Computed values

formula & space group & system & method & remark & result & experiment \\
\hline
CdZnSeTe & R3m & -2.4% biaxial strain in the (10-10) plane & DFT-LDA & without LO-TO splitting & top zone-centre optical mode 201 cm⁻¹ & - \\
CdZrCSe & No. 156 & +2% axial strain along [0001] at fixed cross-section & SevenNet-l3i5 (machine-learned potential) & without LO-TO splitting & top zone-centre optical mode 647 cm⁻¹ & - \\
HfNb₃Se₈ & No. 115 & external pressure of 1 GPa & DFT-LDA & doubtful & density of states N(E) averaged over approximately E_F ± 0.4 eV 0.836 states/eV per atom & - \\
SnSi₃C₄ & No. 215 & -2.4% [111] uniaxial strain & r²SCAN & - & low-frequency dielectric constant 10.9 & - \\
W₃S₅Te & - & ultrathin sheet & HSE & doubtful & ionization potential 5.38 eV & - \\
SrCu₂Sb₂ & No. 129 & under biaxial strain of +1% in the (001) plane & revTPSS & - & density of states N(E) averaged over approximately E_F ± 0.2 eV 0.316 states/eV per atom & - \\
cubic potassium hexachlorostannate & - & -1% [111] uniaxial strain & PBE0@PBE & - & calculated energy band gap 4.53 eV & - \\
Sc₂AlN₃ & No. 139 & ε_biax = +2.4% in the (110) plane, all other strains zero & GGA-PBE & without LO-TO splitting & top zone-centre optical mode 657 cm⁻¹ & - \\
NbMo₃S₈ & No. 25 & - & GFN1-xTB (tight binding) & doubtful: it relaxed to a cell whose proportions differ from the given one's by over 8% & V/N 17.3 Å^3/atom & - \\
CeAlSn & No. 109 & - & GGA-PBEsol & doubtful & density of states N(E) averaged over approximately E_F ± 0.2 eV 2.585 states/eV per atom & - \\
cubic perovskite yttrium orthoaluminate & - & - & optB88-vdW & without LO-TO splitting & top zone-centre optical mode 778 cm⁻¹ & - \\
Ba₃LaBi₂ & No. 71 & - & RPBE & - & density of states N(E) averaged over approximately E_F ± 0.2 eV 0.995 states/eV per atom & - \\
Ba₃Cr₂TeO₉ & No. 186 & - & PBE+U & - & ΔH_f -2.58 eV/atom & - \\
CdPb₂Te₃ & No. 5 & - & rev-vdW-DF2 & - & ΔH_f -0.44 eV/atom & - \\
AgSbOTe & No. 156 & external pressure of 6 GPa & r2SCAN+rVV10 & doubtful & density of states N(E) averaged over approximately E_F ± 0.4 eV 0.377 states/eV per atom & - \\
cubic BaFeO₃ & - & ferromagnetic & GGA-PBE & - & V/N 12.5 Å^3/atom & BaFeO3 (R3m): volume = 13.08 Å³/atom (293 K, diffraction) \\
CoAuGe₂ & No. 31 & -3% [100] uniaxial strain & GGA-PBE & - & density of states N(E) averaged over approximately E_F ± 0.2 eV 0.406 states/eV per atom; strain energy 2.945 meV/atom; σ (uniaxial, tension positive) -1.641 GPa & - \\
Mg3CdZn4O8 & Pm & +2% uniaxial strain along [001] & GGA-PBEsol & - & effective mass of electrons 0.19 m₀ & - \\
Hf₂SnSiO₈ & No. 119 & - & MACE-MPA-0 (machine-learned potential) & - & VRH shear modulus G 52.60 GPa; E_Hill 145.0 GPa; elastic stiffness c11 312.4 GPa; elastic stiffness c12 108.6 GPa; elastic stiffness c13 138.1 GPa; elastic stiffness c33 417.7 GPa & - \\
SrC₂N₂Se₂ & No. 15 & - & PBE+D3(BJ) & doubtful & orientationally averaged effective hole mass (harmonic average) 1.843 m₀ & - \\
SnSi₁₁ & No. 8 & - & GGA-PBEsol & - & V/N 21.0 Å^3/atom & - \\
LiAgGeO₃ & No. 25 & +0.5% [001] uniaxial strain & GGA-PBE & - & length of lattice vector a 3.081 Å; unit-cell parameter b 10.67 Å; unit-cell parameter c 5.136 Å; ρ 4.633 g/cm³; average nearest-neighbor distance 1.870 Å; shortest Ag–neighbor distance in the first coordination shell 2.239 Å & - \\
ZrRh & Pm-3m & - & GGA-PBE & without LO-TO splitting & top zone-centre optical mode 154 cm⁻¹ & - \\
manganese phosphorus trisulfide (MnPS₃) & No. 12 & under biaxial strain of +2.4% in the (001) plane & rev-vdW-DF2 & - & longest P bond length in the first coordination shell 2.201 Å; lattice strain Δd/d_0 of the (001) planes -0.961 % & - \\
Mo₃Cr₃Si₂ & No. 155 & -3% [0001] uniaxial strain & GGA-PBEsol & - & length of lattice vector a 6.686 Å; unit-cell parameter c 7.863 Å; ρ 8.182 g/cm³; average nearest-neighbor distance 2.382 Å; shortest Cr–neighbor distance in the first coordination shell 2.333 Å; longest Cr bond length in the first coordination shell 2.913 Å & - \\
CsAu₃S₂ & No. 164 & - & GGA-PBEsol & - & V/N 28.5 Å^3/atom & volume = 28.11 Å³/atom (diffraction) \\
CeRu₂Si₂ & No. 139 & ε_biax = -1.5% in the (001) plane, all other strains zero & GGA-PBEsol & - & average nearest-neighbor distance 2.511 Å; shortest Ru–neighbor distance in the first coordination shell 2.352 Å; longest Ru bond length in the first coordination shell 2.352 Å & - \\
FePtNi₆ & No. 123 & - & GGA-PBEsol & - & ρ 11.24 g/cm³; average nearest-neighbor distance 2.467 Å; length of lattice vector a 3.549 Å; unit-cell parameter c 7.076 Å; mean distance d_avg of the 12 nearest atoms from the Fe site 2.472 Å & - \\
KSn2Cl5 & I4/mcm & at 2 GPa & GGA-PBE & - & V/N 26.2 Å^3/atom & - \\
Sn2Ge3SiN8 & Cm & +1% biaxial strain in the (001) plane & GGA-PBEsol & - & frequency of the lowest Γ-point optical mode (negative values denote imaginary frequencies) 122.3 cm⁻¹ & - \\
CaFeOS & Cmc21 & at 2 GPa & MACE-MPA-0 (machine-learned potential) & doubtful: it relaxed to a cell whose proportions differ from the given one's by over 8% & V/N 17.7 Å^3/atom & CaFeOS (P63mc) at ambient pressure: volume = 17.29 Å³/atom (293 K, diffraction) \\
I2O5 & P21/c & +3% biaxial strain in the (010) plane, other dimensions held & vdW-DF-C09 & - & effective mass of electrons 0.84 m₀ & - \\